Relaxed structures from a DFT study of interstitial Si in PbSe (Fm-3m)

They can include metastable forms and reference structures, such as a clean host or a free molecule. Learned potentials proposed many of the starting structures, and made any amorphous part.

A periodic cell (Pb27Se27Si, charge +2), relaxed in r2SCAN+rVV10 with forces of up to 0.15 eV/Å left:
55
Lattice="9.2109 0 -9.2109 0 9.2109 -9.2109 9.2109 9.2109 0" pbc="T T T"
Si 9.848 9.807 -17.783
Se 9.325 9.342 -15.578
Se 15.401 15.365 -15.36
Se 12.331 12.326 -15.303
Pb 15.355 12.336 -15.316
Pb 12.341 15.396 -15.293
Pb 12.449 9.265 -15.186
Se 9.211 6.115 -12.269
Pb 9.194 9.171 -12.288
Se 9.256 12.262 -12.278
Pb 12.316 12.335 -12.277
Pb 15.361 15.326 -12.271
Se 6.213 9.164 -12.214
Se 12.308 9.225 -12.2
Se 15.398 12.204 -12.237
Se 12.273 15.363 -12.235
Se 9.039 9.064 -9.378
Pb 9.145 6.155 -9.28
Pb 9.152 12.225 -9.27
Pb 12.358 3.222 -9.2
Pb 3.049 6.143 -9.175
Se 6.157 6.117 -9.213
Pb 15.167 6.052 -9.164
Se 12.245 6.205 -9.162
Pb 6.132 9.173 -9.227
Pb 12.175 9.277 -9.156
Se 6.143 12.265 -9.168
Pb 15.244 12.272 -9.191
Se 12.275 12.362 -9.16
Se 9.285 2.758 -9.135
Se 2.841 9.342 -9.099
Se 9.301 15.096 -9.13
Se 15.025 9.288 -8.987
Pb 0.037 6.138 -6.169
Se 9.263 6.205 -6.179
Pb 9.267 9.272 -6.244
Pb 6.13 0.046 -6.086
Pb 3.101 3.134 -6.111
Se 6.197 3.096 -6.109
Pb 9.221 3.22 -6.064
Pb 6.134 6.132 -6.124
Se 3.107 6.191 -6.106
Se 6.224 9.228 -6.116
Se 12.356 9.267 -6.067
Se 9.262 12.357 -6.148
Se 9.439 9.281 -3.39
Pb 9.257 6.05 -3.253
Pb 6.018 9.192 -3.191
Pb 9.23 12.27 -3.18
Pb 3.127 0.046 -3.081
Pb 6.112 3.068 -3.099
Pb 3.086 6.131 -3.078
Se 6.125 6.052 -3.086
Se 3.103 3.094 -3.016
Pb 8.27 8.365 -0.935

A periodic cell (Pb27Se27Si, charge +4), relaxed in r2SCAN+rVV10 with forces of up to 0.19 eV/Å left:
55
Lattice="9.2109 0 -9.2109 0 9.2109 -9.2109 9.2109 9.2109 0" pbc="T T T"
Si 16.902 16.862 -16.924
Se 9.025 8.951 -15.591
Se 15.566 15.591 -15.58
Se 12.319 12.324 -15.4
Pb 9.288 12.329 -15.346
Pb 9.257 3.118 -12.277
Pb 6.15 6.156 -12.281
Pb 12.31 6.197 -12.307
Se 12.308 9.245 -12.314
Se 9.217 12.329 -12.296
Pb 12.327 12.328 -12.306
Se 15.379 12.319 -12.34
Se 12.305 15.412 -12.319
Se 9.216 6.194 -12.226
Se 6.167 9.23 -12.237
Pb 9.259 9.271 -12.241
Pb 6.158 3.1 -9.259
Se 6.097 6.048 -9.307
Pb 3.133 6.159 -9.269
Pb 6.147 9.21 -9.261
Se 9.288 9.329 -9.294
Se 6.146 12.148 -9.264
Se 9.203 3.233 -9.222
Pb 9.244 6.185 -9.246
Se 12.209 6.188 -9.229
Se 3.171 9.232 -9.239
Pb 12.245 9.265 -9.245
Pb 9.24 12.291 -9.217
Se 12.277 12.319 -9.241
Se 9.04 15.596 -9.056
Se 15.571 8.953 -9.048
Pb 3.13 3.111 -6.151
Se 6.187 3.227 -6.204
Se 3.188 6.192 -6.19
Pb 6.173 6.184 -6.171
Se 12.226 9.233 -6.176
Pb 3.166 9.281 -6.156
Se 9.243 12.156 -6.162
Pb 6.188 12.293 -6.168
Se 9.301 6.057 -6.109
Pb 12.282 6.159 -6.141
Pb 9.268 9.22 -6.141
Se 6.115 9.32 -6.121
Pb 5.897 0.337 -5.896
Pb 0.334 5.843 -5.856
Se 6.178 6.188 -3.199
Se 9.231 9.243 -3.178
Pb 6.168 9.272 -3.162
Pb 3.105 0.06 -3.09
Se 3.089 3.13 -3.108
Pb 6.187 3.1 -3.105
Pb 9.277 6.173 -3.134
Pb 0.303 0.348 -0.296
Pb 5.848 5.821 -0.338
Pb 3.09 3.101 -0.011

A periodic cell (Pb27Se27Si), relaxed in r2SCAN+rVV10:
55
Lattice="9.2109 0 -9.2109 0 9.2109 -9.2109 9.2109 9.2109 0" pbc="T T T"
Se 12.118 12.059 -15.515
Se 9.167 9.158 -15.377
Pb 15.256 12.216 -15.369
Se 15.457 15.456 -15.316
Si 14.201 14.376 -13.403
Se 9.506 6.105 -12.445
Pb 12.258 12.219 -12.39
Pb 9.272 9.233 -12.346
Pb 15.369 9.248 -12.262
Se 12.318 9.251 -12.33
Se 6.148 9.376 -12.272
Se 9.256 12.254 -12.341
Se 15.482 12.345 -12.166
Se 12.304 15.476 -12.17
Pb 6.686 6.536 -11.735
Se 9.155 3.07 -9.27
Pb 9.162 6.126 -9.259
Se 3.048 9.165 -9.256
Pb 12.228 9.181 -9.256
Se 12.233 12.219 -9.297
Se 9.147 15.352 -9.274
Se 12.185 6.086 -9.233
Pb 15.307 6.142 -9.187
Se 9.185 9.217 -9.241
Se 15.329 9.227 -9.188
Se 6.085 12.259 -9.169
Pb 9.195 12.254 -9.23
Pb 12.213 15.286 -9.194
Pb 6.109 3.058 -9.148
Pb 6.077 9.234 -9.147
Se 5.973 6.11 -8.922
Pb 12.103 5.999 -6.322
Pb 9.159 2.985 -6.207
Se 9.191 6.078 -6.237
Pb 2.986 9.12 -6.228
Se 12.247 9.07 -6.176
Pb 9.167 9.174 -6.198
Se 9.124 12.21 -6.192
Pb 12.242 12.195 -6.187
Pb 9.224 15.282 -6.21
Se 6.052 3.074 -6.078
Se 3.075 6.012 -6.137
Se 6.094 9.242 -6.104
Pb 15.291 9.234 -6.137
Pb 6.074 6.106 -6.018
Se 3.143 3.087 -3.159
Pb 0.067 3.053 -3.1
Pb 3.196 6.112 -3.14
Pb 9.231 6.14 -3.118
Se 9.234 9.221 -3.095
Pb 12.282 9.243 -3.132
Pb 6.174 3.146 -3.039
Se 6.27 6.23 -2.942
Pb 3.006 2.987 -0.053
Pb 9.157 9.185 -0.056

A periodic cell (Pb27Se27Si, charge +1, atomic moments summing to 0.5 μB), relaxed in r2SCAN+rVV10 with forces of up to 0.11 eV/Å left:
55
Lattice="9.2109 0 -9.2109 0 9.2109 -9.2109 9.2109 9.2109 0" pbc="T T T"
Se 9.192 9.165 -15.379
Se 12.239 12.142 -15.394
Se 15.478 15.291 -15.349
Si 14.401 14.659 -13.232
Se 9.436 6.034 -12.46
Se 6.03 9.491 -12.384
Se 15.249 12.587 -12.389
Se 12.265 9.174 -12.302
Pb 15.347 9.237 -12.285
Pb 9.288 9.26 -12.337
Pb 12.158 12.149 -12.282
Se 9.167 12.238 -12.344
Se 12.285 15.291 -12.159
Pb 6.829 6.827 -11.601
Se 9.143 3.06 -9.279
Se 6.077 12.243 -9.257
Se 9.117 15.329 -9.301
Pb 9.251 6.128 -9.173
Se 12.208 6.068 -9.212
Pb 15.312 6.156 -9.233
Se 3.043 9.166 -9.231
Se 9.189 9.227 -9.235
Pb 12.239 9.167 -9.21
Se 15.32 9.203 -9.249
Se 12.22 12.198 -9.245
Pb 9.198 12.257 -9.222
Pb 15.301 12.274 -9.176
Pb 12.193 15.29 -9.166
Pb 6.084 9.264 -9.133
Se 5.957 6.041 -8.997
Pb 12.158 6.005 -6.266
Pb 6.143 12.151 -6.264
Se 6.103 3.006 -6.176
Pb 9.195 2.986 -6.209
Se 9.213 6.067 -6.213
Pb 3.017 9.123 -6.195
Se 12.271 9.098 -6.152
Se 6.12 9.173 -6.155
Pb 9.212 9.166 -6.184
Pb 15.321 9.19 -6.174
Se 9.177 12.196 -6.202
Pb 12.259 12.176 -6.163
Pb 9.259 15.289 -6.225
Se 3.101 6.025 -6.113
Pb 6.106 6.082 -6.073
Se 3.037 3.004 -3.109
Pb 6.134 3.165 -3.076
Pb 3.142 6.077 -3.108
Pb 9.19 6.154 -3.111
Se 9.172 9.202 -3.102
Pb 12.244 9.189 -3.1
Pb 9.248 12.272 -3.121
Se 6.222 6.316 -2.994
Pb 3.002 2.986 -0.018
Pb 9.167 9.188 -0.044

A periodic cell (Pb27Se27Si, charge +3, atomic moments summing to 0.4 μB), relaxed in r2SCAN+rVV10:
55
Lattice="9.2109 0 -9.2109 0 9.2109 -9.2109 9.2109 9.2109 0" pbc="T T T"
Pb 15.352 18.399 -15.36
Se 9.196 9.213 -15.343
Se 15.232 15.13 -15.234
Se 12.505 12.567 -15.128
Si 13.833 13.938 -13.8
Se 15.144 12.54 -12.489
Se 12.401 15.131 -12.4
Se 9.308 6.121 -12.299
Se 12.301 9.076 -12.301
Pb 9.219 9.201 -12.282
Se 6.14 9.352 -12.28
Pb 6.166 12.315 -12.258
Se 9.13 12.274 -12.287
Pb 9.208 15.363 -12.263
Pb 12.273 18.399 -12.283
Pb 6.465 6.45 -11.959
Pb 12.017 11.969 -12.015
Se 12.292 6.122 -9.302
Se 6.136 12.275 -9.292
Pb 6.15 3.048 -9.153
Se 9.204 3.07 -9.217
Pb 9.211 6.15 -9.212
Se 3.08 9.214 -9.226
Pb 6.141 9.201 -9.204
Se 9.211 9.222 -9.212
Pb 12.276 9.201 -9.226
Se 15.342 9.219 -9.198
Pb 9.216 12.279 -9.21
Se 9.209 15.334 -9.214
Pb 12.261 15.359 -9.204
Pb 9.208 18.402 -9.214
Se 6.123 6.123 -9.117
Se 12.279 12.272 -9.129
Pb 11.961 6.443 -6.46
Pb 6.408 11.969 -6.402
Se 6.194 2.964 -6.192
Se 3.008 6.24 -6.202
Pb 3.051 9.175 -6.159
Pb 12.26 12.309 -6.163
Pb 9.216 15.36 -6.163
Pb 9.153 3.044 -6.149
Pb 6.114 6.114 -6.109
Se 9.119 6.12 -6.131
Se 6.119 9.077 -6.123
Pb 9.195 9.199 -6.148
Se 12.276 9.354 -6.147
Se 9.295 12.272 -6.145
Pb 0.058 3.046 -3.061
Pb 3.104 6.112 -3.097
Pb 6.152 9.185 -3.062
Se 9.226 9.217 -3.08
Se 3.019 2.963 -3.019
Se 6.205 6.242 -3.01
Pb 3.062 3.047 -0.059
Pb 6.16 6.153 -0.007

A periodic cell (Pb27Se27Si), relaxed in r2SCAN+rVV10:
55
Lattice="9.2109 0 -9.2109 0 9.2109 -9.2109 9.2109 9.2109 0" pbc="T T T"
Se 12.361 12.277 -15.436
Se 9.274 9.237 -15.319
Se 15.489 15.345 -15.329
Pb 11.679 6.426 -12.9
Pb 12.186 12.313 -12.398
Se 12.153 15.345 -12.421
Pb 9.078 9.246 -12.284
Se 12.245 9.262 -12.342
Pb 15.278 9.3 -12.298
Pb 18.324 12.265 -12.3
Pb 15.202 15.361 -12.268
Se 6.082 9.306 -12.247
Se 9.142 12.272 -12.235
Se 15.267 12.355 -12.226
Se 8.885 6.138 -12.076
Pb 12.32 15.369 -9.376
Se 12.208 6.353 -9.276
Se 3.133 9.311 -9.289
Pb 12.291 9.302 -9.307
Se 12.361 12.359 -9.312
Pb 9.208 0.015 -9.225
Se 9.29 3.051 -9.171
Se 6.146 6.087 -9.228
Pb 9.172 6.099 -9.169
Se 15.402 9.133 -9.188
Pb 6.168 9.179 -9.207
Se 9.263 9.205 -9.18
Pb 9.232 12.222 -9.209
Pb 15.36 12.247 -9.229
Se 6.288 12.14 -9.091
Se 9.258 15.344 -9.109
Pb 6.351 15.28 -9.026
Se 3.323 6.147 -6.47
Pb 3.096 9.252 -6.293
Pb 12.291 12.27 -6.258
Pb 9.219 3.058 -6.167
Pb 6.223 6.099 -6.2
Pb 12.323 6.14 -6.197
Pb 9.228 9.208 -6.155
Se 12.345 9.241 -6.204
Pb 15.367 9.223 -6.171
Se 6.213 3.051 -6.089
Pb 0.046 6.146 -6.117
Se 9.327 6.167 -6.073
Se 6.203 9.206 -6.114
Pb 6.17 12.221 -6.144
Se 9.283 12.305 -6.1
Se 2.921 2.976 -3.233
Se 6.096 6.348 -3.166
Pb 12.185 9.229 -3.187
Pb 9.175 6.136 -3.062
Pb 6.047 3.058 -3.036
Se 9.169 9.235 -3.039
Si 4.239 5.314 -1.922
Pb 3.131 3.064 -0.116

A periodic cell (Pb27Se27Si, charge +1, atomic moments summing to 0.6 μB), relaxed in r2SCAN+rVV10 with forces of up to 0.13 eV/Å left:
55
Lattice="9.2109 0 -9.2109 0 9.2109 -9.2109 9.2109 9.2109 0" pbc="T T T"
Pb 15.25 12.231 -15.342
Se 12.268 12.317 -15.347
Se 9.294 8.911 -15.242
Se 15.103 15.388 -15.247
Si 10.27 6.888 -14.283
Pb 15.311 9.262 -12.264
Se 9.2 12.3 -12.269
Pb 12.287 12.337 -12.258
Se 15.347 12.302 -12.278
Pb 18.399 12.282 -12.264
Se 12.209 15.438 -12.332
Se 9.021 6.179 -12.204
Se 6.15 9.267 -12.245
Pb 9.145 9.329 -12.163
Se 12.322 9.336 -12.227
Pb 15.269 15.383 -12.24
Pb 12.4 6.24 -12.142
Se 9.289 15.371 -9.421
Pb 9.193 12.221 -9.284
Pb 12.292 15.386 -9.276
Se 9.194 3.032 -9.183
Pb 12.258 3.098 -9.246
Se 6.142 6.127 -9.185
Pb 9.187 6.101 -9.192
Pb 15.295 6.131 -9.239
Se 12.295 6.183 -9.23
Pb 6.083 9.21 -9.246
Se 9.22 9.21 -9.16
Se 15.372 9.193 -9.169
Se 3.082 9.269 -9.184
Pb 12.275 9.264 -9.236
Se 6.126 12.257 -9.197
Se 12.261 12.304 -9.2
Pb 15.327 12.279 -9.211
Pb 8.61 14.749 -6.704
Se 3.125 6.194 -6.313
Pb 9.176 3.026 -6.151
Se 9.129 5.963 -6.189
Pb 9.154 9.089 -6.17
Pb 3.164 9.348 -6.191
Se 6.143 3.043 -6.134
Pb 3.062 3.084 -6.144
Pb 6.14 6.113 -6.135
Pb 12.17 6.181 -6.123
Se 6.166 9.221 -6.109
Pb 15.258 9.198 -6.144
Se 12.292 9.269 -6.107
Se 9.26 12.004 -6.074
Pb 3.034 0.071 -3.087
Pb 6.09 3.096 -3.065
Se 3.051 3.159 -3.071
Pb 9.21 6.166 -3.149
Se 6.101 6.182 -3.031
Se 9.226 9.253 -3.035
Pb 9.183 9.19 -0.067

A periodic cell (Pb27Se27Si, charge +1, atomic moments summing to 0.5 μB), relaxed in r2SCAN+rVV10 with forces of up to 0.13 eV/Å left:
55
Lattice="9.2109 0 -9.2109 0 9.2109 -9.2109 9.2109 9.2109 0" pbc="T T T"
Pb 12.25 12.242 -18.379
Pb 9.197 9.21 -18.345
Pb 9.206 6.196 -15.297
Pb 6.157 9.17 -15.303
Pb 12.283 9.212 -15.285
Se 9.208 9.32 -15.301
Se 12.266 12.306 -15.307
Se 15.395 15.307 -15.349
Pb 12.283 15.41 -15.267
Pb 9.357 12.354 -15.136
Se 15.354 12.241 -12.4
Pb 9.214 3.099 -12.258
Pb 12.24 6.132 -12.267
Se 6.112 9.15 -12.26
Pb 6.113 12.214 -12.269
Pb 12.235 12.268 -12.261
Pb 15.324 15.318 -12.3
Se 9.202 6.182 -12.184
Pb 3.069 9.201 -12.217
Pb 9.211 9.229 -12.227
Se 12.254 9.19 -12.248
Se 9.193 12.319 -12.236
Se 12.283 15.322 -12.216
Pb 9.23 15.419 -12.227
Pb 14.906 11.842 -9.58
Se 9.18 3.06 -9.277
Se 6.082 5.986 -9.238
Se 12.258 6.125 -9.155
Pb 9.313 6.297 -9.168
Se 15.324 9.018 -9.19
Pb 6.115 9.141 -9.175
Se 3.029 9.175 -9.179
Se 9.17 9.242 -9.155
Se 6.049 12.156 -9.24
Pb 6.114 15.24 -9.175
Pb 12.204 15.341 -9.174
Pb 12.224 9.159 -9.143
Pb 9.111 12.323 -9.115
Se 12.091 12.271 -9.147
Se 9.166 15.385 -9.111
Si 7.316 4.17 -7.982
Pb 6.183 12.267 -6.181
Se 6.002 2.989 -6.091
Pb 3.044 3.082 -6.068
Se 3.119 6.163 -6.092
Se 6.144 9.173 -6.128
Se 12.287 9.226 -6.12
Se 9.183 12.382 -6.113
Pb 6.145 6.239 -5.984
Se 9.332 6.335 -5.978
Pb 9.265 9.276 -6.024
Pb 6.145 9.136 -3.074
Se 3.048 3.046 -3.031
Se 6.137 6.099 -3.042
Se 9.174 9.241 -3.002

A periodic cell (Pb64Se64Si, charge +3, atomic moments summing to 0.4 μB), relaxed in r2SCAN+rVV10:
129
Lattice="-12.2813 0 12.2813 0 12.2813 12.2813 -12.2813 12.2813 0" pbc="T T T"
Pb -6.143 6.151 0.067
Pb -9.194 9.2 0.052
Se -6.135 6.141 3.032
Se -9.216 9.215 3.033
Pb -3.074 0.003 3.075
Se -3.07 3.068 3.072
Pb -9.211 6.143 3.118
Pb -6.138 9.22 3.133
Se -12.288 12.291 3.064
Pb -6.146 0.064 6.147
Se -6.136 3.042 6.139
Pb -9.218 3.125 6.134
Pb -12.234 6.142 6.141
Pb -6.132 6.128 6.137
Se -3.029 6.14 6.139
Pb -0.062 6.149 6.146
Se -12.319 9.215 6.136
Pb -9.235 9.233 6.118
Pb -3.129 9.219 6.141
Pb -6.139 12.232 6.14
Pb -12.301 12.296 6.119
Se -9.219 12.327 6.133
Pb -15.339 15.338 6.127
Pb -9.206 15.3 6.146
Se -12.268 15.368 6.146
Se -9.17 6.187 6.181
Pb -15.301 9.2 6.157
Se -6.184 9.175 6.189
Se -15.366 12.269 6.152
Pb -9.205 0.064 9.205
Se -9.213 3.042 9.216
Pb -6.133 3.124 9.218
Se -12.32 6.141 9.217
Pb -9.216 6.128 9.219
Pb -3.113 6.142 9.214
Pb -15.285 6.151 9.209
Se -6.175 6.186 9.177
Se -15.247 9.228 9.23
Pb -12.219 9.221 9.213
Se -9.162 9.175 9.168
Pb -6.114 9.232 9.236
Se -3.028 9.214 9.22
Pb -0.048 9.204 9.199
Pb -9.213 12.232 9.212
Pb -15.293 12.342 9.213
Se -12.267 12.272 9.202
Se -6.133 12.328 9.219
Se -18.409 12.375 9.224
Pb -12.334 15.3 9.21
Se -9.221 15.264 9.223
Pb -6.145 15.298 9.207
Se -15.361 15.368 9.21
Se -12.377 18.412 9.229
Pb -18.109 9.509 9.524
Pb -9.502 18.131 9.507
Pb -6.138 6.143 12.239
Pb -9.21 9.219 12.223
Pb -12.277 0.003 12.277
Pb -15.346 3.075 12.287
Se -12.279 3.068 12.282
Pb -12.291 6.124 12.296
Se -9.213 6.14 12.323
Se -15.362 6.155 12.271
Pb -15.29 9.216 12.343
Se -12.263 9.204 12.267
Se -6.132 9.215 12.324
Se -21.481 12.269 12.267
Pb -18.419 12.343 12.34
Se -15.349 12.288 12.285
Pb -12.289 12.296 12.29
Se -9.201 12.271 12.268
Pb -6.119 12.297 12.302
Se -3.064 12.289 12.288
Pb -21.506 15.338 12.294
Pb -15.336 15.348 12.296
Pb -9.208 15.299 12.335
Se -18.423 15.369 12.273
Se -12.278 15.352 12.28
Se -6.143 15.369 12.27
Se -15.367 18.435 12.266
Pb -12.336 18.425 12.339
Pb -15.329 21.516 12.303
Se -12.26 21.485 12.264
Se -18.403 9.228 12.387
Se -9.226 18.411 12.383
Pb -12.285 3.077 15.348
Pb -15.337 6.124 15.342
Pb -9.206 6.15 15.289
Pb -12.339 9.218 15.294
Se -9.226 9.227 15.252
Pb -6.153 9.205 15.303
Pb -21.514 12.297 15.332
Pb -15.344 12.296 15.343
Se -12.284 12.289 15.349
Pb -9.214 12.342 15.294
Pb -18.423 15.3 15.299
Pb -6.124 15.34 15.341
Pb -12.294 15.35 15.339
Se -18.404 18.412 15.256
Pb -15.294 18.426 15.297
Pb -12.3 21.518 15.333
Se -12.267 6.157 15.366
Se -15.367 9.204 15.37
Se -18.431 12.272 15.366
Se -6.152 12.27 15.366
Se -21.488 15.369 15.365
Se -15.353 15.352 15.355
Se -9.207 15.369 15.363
Se -12.262 18.436 15.37
Se -15.369 21.486 15.372
Pb -9.52 9.507 18.113
Pb -18.126 18.131 18.131
Se -12.38 9.227 18.407
Se -15.365 12.271 18.432
Pb -12.339 12.341 18.419
Se -9.223 12.373 18.411
Se -18.41 15.264 18.413
Pb -15.298 15.299 18.425
Se -12.27 15.368 18.427
Se -15.251 18.411 18.407
Se -21.297 18.61 18.618
Se -18.583 21.337 18.594
Si -19.958 20.003 19.956
Se -18.615 18.619 21.299
Se -21.321 21.337 21.33
Pb -15.331 12.297 21.514
Se -12.267 12.27 21.481
Pb -12.292 15.34 21.509
Se -15.363 15.369 21.49

A periodic cell (Pb64Se64Si, charge +2), relaxed in r2SCAN+rVV10:
129
Lattice="-12.2813 0 12.2813 0 12.2813 12.2813 -12.2813 12.2813 0" pbc="T T T"
Se -12.209 12.382 2.789
Pb -6.154 3.092 3.064
Se -3.074 3.092 3.071
Pb -9.214 6.154 3.067
Se -6.154 6.15 3.051
Se -9.209 9.229 3.069
Pb -6.135 0.006 6.138
Pb -9.211 3.096 6.126
Se -6.149 3.079 6.126
Pb -3.096 3.068 6.138
Pb -6.158 6.149 6.119
Se -3.08 6.137 6.11
Se -9.222 6.152 6.125
Se -12.292 9.225 6.146
Pb -9.231 9.205 6.138
Se -6.163 9.221 6.111
Pb -3.119 9.183 6.112
Se -15.356 12.288 6.164
Pb -12.284 12.298 6.198
Se -9.227 12.296 6.152
Se -12.286 15.354 6.152
Se -3.137 9.158 9.138
Se -12.282 12.299 9.1
Se -9.205 3.093 9.206
Pb -6.138 3.069 9.179
Se -6.165 6.137 9.194
Pb -3.123 6.14 9.154
Se -12.296 6.18 9.196
Pb -9.236 6.163 9.177
Se -15.385 9.194 9.171
Pb -12.307 9.183 9.152
Se -9.249 9.227 9.203
Pb -6.163 9.181 9.155
Se -18.393 12.287 9.2
Pb -15.395 12.274 9.16
Pb -9.253 12.287 9.204
Se -6.164 12.288 9.184
Se -15.352 15.331 9.206
Pb -12.299 15.335 9.194
Se -9.222 15.36 9.213
Se -12.294 18.42 9.177
Pb -0.979 11.341 11.299
Pb -15.408 9.18 12.248
Pb -12.316 12.274 12.247
Pb -9.104 3.204 12.273
Pb -6.167 6.14 12.259
Se -15.364 6.18 12.26
Pb -12.296 6.227 12.265
Se -9.239 6.176 12.269
Se -12.29 9.127 12.27
Pb -3.253 9.058 12.286
Se -18.411 9.223 12.263
Pb -9.259 9.228 12.261
Se -6.174 9.207 12.264
Pb -18.365 12.295 12.273
Se -15.463 12.295 12.273
Se -9.351 12.287 12.262
Pb -6.281 12.289 12.269
Se -12.3 15.246 12.263
Se -18.41 15.35 12.27
Pb -15.368 15.335 12.259
Pb -9.233 15.36 12.27
Se -6.163 15.373 12.269
Pb -3.155 15.351 12.287
Pb -12.303 18.314 12.259
Se -15.382 18.421 12.262
Se -9.22 18.429 12.266
Pb -9.24 21.441 12.289
Se -12.207 2.811 12.355
Se -21.775 12.381 12.355
Se -3.387 12.424 12.41
Se -12.167 21.214 12.389
Si -24.001 12.867 12.844
Se -12.3 12.288 15.214
Pb -15.381 6.163 15.318
Se -12.291 6.177 15.321
Pb -18.422 9.206 15.324
Se -15.356 9.227 15.306
Pb -12.299 9.227 15.303
Se -9.224 9.238 15.335
Se -18.411 12.295 15.327
Pb -15.36 12.288 15.307
Pb -9.219 12.297 15.342
Pb -3.143 12.315 15.331
Se -15.347 15.36 15.335
Pb -12.291 15.363 15.329
Se -9.222 15.361 15.338
Se -18.432 18.435 15.333
Se -12.294 18.429 15.339
Pb -12.271 21.44 15.318
Se -15.36 21.507 15.3
Pb -9.201 6.17 15.362
Pb -6.158 9.223 15.358
Se -6.157 12.294 15.351
Se -21.49 15.374 15.352
Pb -18.419 15.387 15.359
Pb -15.366 18.429 15.35
Pb -12.287 3.207 15.458
Pb -21.381 12.3 15.461
Pb -12.291 12.291 18.284
Pb -12.294 6.143 18.391
Se -12.292 9.209 18.386
Pb -9.198 9.223 18.402
Pb -18.441 12.287 18.396
Se -15.372 12.288 18.396
Se -9.205 12.294 18.407
Pb -21.479 15.391 18.423
Se -18.429 15.36 18.41
Pb -15.361 15.383 18.4
Se -12.288 15.374 18.399
Se -21.504 18.436 18.408
Pb -18.431 18.44 18.409
Se -15.362 18.432 18.405
Pb -12.294 18.442 18.409
Se -18.429 21.501 18.407
Pb -15.365 21.502 18.399
Se -12.145 12.422 21.177
Pb -12.269 9.06 21.309
Pb -15.532 12.313 21.307
Pb -9.226 12.314 21.422
Pb -12.27 15.35 21.408
Se -15.356 15.322 21.483
Pb -18.44 15.384 21.477
Pb -21.485 18.429 21.473
Se -18.433 18.431 21.475
Pb -15.371 18.425 21.469
Se -21.538 21.506 21.481
Pb -18.438 21.498 21.471
Pb -18.43 18.439 24.54

A periodic cell (Pb64Se64Si, charge +4), relaxed in r2SCAN+rVV10:
129
Lattice="-12.2813 0 12.2813 0 12.2813 12.2813 -12.2813 12.2813 0" pbc="T T T"
Se -12.482 12.048 2.869
Pb -6.192 3.12 3.079
Se -3.077 3.161 3.087
Pb -9.14 6.069 3.084
Se -6.121 6.139 3.07
Se -9.094 9.183 3.092
Pb -3.369 0.29 3.379
Pb -11.964 8.891 3.387
Se -6.131 3.059 6.144
Se -9.206 6.134 6.147
Se -3.058 6.141 6.128
Se -6.122 9.207 6.133
Se -9.222 12.265 6.131
Se -12.281 15.326 6.133
Pb -9.187 3.079 6.165
Pb -12.27 6.072 6.212
Pb -6.148 6.118 6.162
Pb -15.33 9.215 6.237
Pb -9.143 9.201 6.21
Pb -18.472 12.276 6.205
Pb -12.286 12.26 6.244
Pb -6.154 12.296 6.169
Pb -9.2 15.347 6.153
Pb -15.345 15.4 6.202
Pb -12.25 18.389 6.176
Se -12.26 9.187 6.256
Se -15.358 12.284 6.25
Se -3.08 9.185 9.102
Pb -12.273 3.122 9.16
Se -9.208 3.059 9.221
Pb -6.15 3.079 9.202
Se -12.282 6.141 9.231
Pb -9.191 6.119 9.206
Se -6.134 6.134 9.219
Se -15.354 9.195 9.174
Se -9.219 9.208 9.231
Pb -6.198 9.204 9.155
Pb -21.429 12.276 9.162
Se -18.407 12.268 9.227
Se -12.273 12.276 9.178
Pb -9.184 12.296 9.198
Se -6.12 12.265 9.233
Se -15.341 15.329 9.226
Se -9.204 15.344 9.218
Pb -6.136 15.345 9.217
Pb -12.253 15.366 9.198
Pb -15.346 18.352 9.152
Se -12.284 18.427 9.235
Pb -9.206 18.413 9.221
Pb -12.268 9.191 9.265
Pb -15.359 12.282 9.257
Pb -11.973 0.291 11.982
Pb -3.379 8.887 11.972
Pb -15.337 3.149 12.295
Se -12.266 3.162 12.276
Se -15.354 6.082 12.279
Se -9.223 6.139 12.294
Pb -12.271 6.173 12.281
Pb -21.395 9.213 12.304
Se -18.458 9.193 12.28
Pb -15.358 9.184 12.274
Se -12.324 9.237 12.331
Pb -9.258 9.189 12.28
Se -6.249 9.183 12.272
Se -15.304 12.216 12.328
Se -21.383 12.281 12.275
Pb -18.376 12.28 12.275
Pb -12.273 12.272 12.285
Se -9.172 12.273 12.284
Pb -6.237 12.256 12.298
Se -18.407 15.327 12.292
Pb -15.359 15.29 12.274
Se -6.123 15.323 12.294
Pb -21.431 15.398 12.289
Se -12.275 15.371 12.284
Pb -9.186 15.362 12.27
Pb -18.481 18.35 12.288
Se -15.363 18.292 12.269
Pb -12.296 18.309 12.306
Se -9.228 18.425 12.298
Pb -6.164 18.386 12.267
Se -2.865 12.049 12.486
Se -12.484 21.676 12.489
Si -13.815 23.004 13.819
Se -15.144 21.675 15.149
Pb -12.284 3.149 15.349
Se -15.301 9.236 15.308
Pb -6.23 9.212 15.342
Se -12.32 12.217 15.311
Pb -21.389 12.257 15.347
Pb -15.327 18.309 15.337
Se -18.398 18.425 15.35
Se -12.27 6.083 15.364
Pb -15.352 6.172 15.362
Pb -18.367 9.188 15.366
Pb -12.265 9.187 15.367
Se -9.168 9.195 15.364
Se -18.454 12.273 15.361
Pb -15.348 12.272 15.359
Pb -9.25 12.28 15.371
Se -6.243 12.282 15.369
Se -21.501 15.322 15.353
Pb -12.262 15.29 15.371
Se -9.216 15.326 15.355
Pb -18.435 15.363 15.38
Se -15.349 15.371 15.358
Se -12.259 18.293 15.372
Pb -21.458 18.386 15.384
Pb -15.354 9.191 18.375
Pb -12.263 12.282 18.383
Se -9.217 12.267 18.417
Se -18.416 15.344 18.43
Se -12.279 15.329 18.417
Pb -15.364 15.364 18.446
Se -21.483 18.41 18.432
Pb -18.414 18.413 18.429
Se -15.337 18.428 18.405
Se -18.399 21.49 18.41
Se -12.269 9.195 18.465
Se -15.35 12.275 18.461
Pb -21.461 21.462 18.454
Pb -12.292 9.215 21.402
Pb -15.335 12.258 21.395
Se -12.265 12.283 21.389
Se -15.34 15.325 21.51
Se -18.42 18.41 21.496
Pb -15.368 18.389 21.47
Se -21.505 21.49 21.516
Pb -18.442 21.463 21.473
